{"compound": "zinc orthoarsenite", "space_group": "Pbam", "method": "a hybrid's calculation of manganese's light (HSE06 ΔSCF on r2SCAN+U's structure, scaled to measurement)", "Mn²⁺ emission energy [eV]": 2.27}